Calculated properties

FeCoNi, (001)-oriented film, ~12 Å thick, indexed on the ordered crystal's axes, outermost Fe replaced by Mo / PBE / mean density of states in a window of roughly ±0.2 eV centred on EF 1.153 states/eV per atom / near-EF spin polarization -35.32 % / highest spin moment of any atom 2.778 Bohr magnetons
LaCuAl3 (space group I4mm) / PBE / mean density of states in a window of roughly ±0.2 eV centred on EF 0.282 states/eV per atom
FeNiTe2(11-20) slab (space group P-3m1, No. 164), 7.8 Å slab / PBE+rVV10L (remark: doubtful) / mean density of states in a window of roughly ±0.2 eV centred on EF 0.857 states/eV per atom
TaSSe (space group P21/m, No. 11), free-standing 2D crystal, 1 ML / PBE+D3(BJ) / mean density of states in a window of roughly ±0.2 eV centred on EF 0.494 states/eV per atom
Ni3Zn2Ga(110) slab (space group P4/mmm, No. 123), 5.9 Å slab / r2SCAN / mean density of states in a window of roughly ±0.2 eV centred on EF 0.548 states/eV per atom
Co (space group Fm-3m) / PBE / mean density of states in a window of roughly ±0.2 eV centred on EF 1.143 states/eV per atom / average electron speed at the Fermi level 3.768 10⁵ m/s / near-EF spin polarization -74.30 % / highest spin moment of any atom 1.619 Bohr magnetons [observed: Co (cubic close-packed (fcc), nanocrystalline, Fm-3m): ordered moment = 1.8 μB (film, 21.6 nm, for Co, 300 K, SQUID magnetometry)]
Heusler FeCo2Ge (space group Fm-3m), (110) surface, 6.0 Å film / PBE / mean density of states in a window of roughly ±0.2 eV centred on EF 0.716 states/eV per atom / near-EF spin polarization -18.90 % / highest spin moment of any atom 2.981 Bohr magnetons
Ni (nickel), (111)-oriented film, approximately 14 Å thick / LDA / mean density of states in a window of roughly ±0.2 eV centred on EF 1.742 states/eV per atom / near-EF spin polarization -78.44 % / highest spin moment of any atom 0.606 Bohr magnetons
Ti3CN2(001) slab (space group I4/mmm, No. 139), 6.4 Å slab / PBE / mean density of states in a window of roughly ±0.2 eV centred on EF 0.329 states/eV per atom
α-molybdenum diboride(11-20) slab (space group P6/mmm, No. 191), 4.5 Å slab / r2SCAN+rVV10 / mean density of states in a window of roughly ±0.2 eV centred on EF 0.564 states/eV per atom
orthorhombic NiGe (space group Pnma), (001) surface, 8.5 Å film / WC (remark: doubtful) / mean density of states in a window of roughly ±0.2 eV centred on EF 0.508 states/eV per atom
Ta2N (space group P-31m), (10-10) surface, 18.2 Å film / r2SCAN / mean density of states in a window of roughly ±0.2 eV centred on EF 0.463 states/eV per atom
HfZr2N3 (space group I4/mmm), (110) surface, 4.6 Å film / rev-vdW-DF2 / mean density of states in a window of roughly ±0.2 eV centred on EF 0.465 states/eV per atom
Si3C (space group Pmn21), (100) surface, 8.4 Å film / r2SCAN / mean density of states in a window of roughly ±0.2 eV centred on EF 0.150 states/eV per atom
ordered NbW0.5Mo0.5(010) slab (space group Cmm2, No. 35), 9.2 Å slab / PBE / mean density of states in a window of roughly ±0.2 eV centred on EF 0.914 states/eV per atom
α-titanous chloride / LDA / mean density of states in a window of roughly ±0.2 eV centred on EF 0.596 states/eV per atom / near-EF spin polarization 95.73 % / highest spin moment of any atom 0.992 Bohr magnetons
Al (aluminium), (110) surface, 14.2 Å slab / vdW-DF-cx / mean density of states in a window of roughly ±0.2 eV centred on EF 0.430 states/eV per atom
PbGeO4, (010)-oriented film, ~10 Å thick ({110} of the parent tetragonal lattice), outermost O replaced by S / PBE / mean density of states in a window of roughly ±0.2 eV centred on EF 0.178 states/eV per atom
NiTe (nickel monotelluride), (10-10)-oriented film, approximately 10 Å thick / PBE / mean density of states in a window of roughly ±0.2 eV centred on EF 0.676 states/eV per atom
PdNiGaAs (space group Pmn21, No. 31) / PBEsol / mean density of states in a window of roughly ±0.2 eV centred on EF 0.311 states/eV per atom
Ni2ZnGa, (110)-oriented film, thickness of about 8 Å, with substitution of the outermost Ga by In / LDA / mean density of states in a window of roughly ±0.2 eV centred on EF 0.520 states/eV per atom
IrRh5, (100) film, about 13 Å thick ({111} on the underlying cubic axes), with Pt for the outermost Rh / PBEsol (remark: doubtful) / mean density of states in a window of roughly ±0.2 eV centred on EF 1.375 states/eV per atom
PtZnGa2Al2 (space group R3m) / PW91 / mean density of states in a window of roughly ±0.2 eV centred on EF 0.327 states/eV per atom
LaIn3(111) slab (space group Pm-3m, No. 221), 10.9 Å slab / PBE / mean density of states in a window of roughly ±0.2 eV centred on EF 0.543 states/eV per atom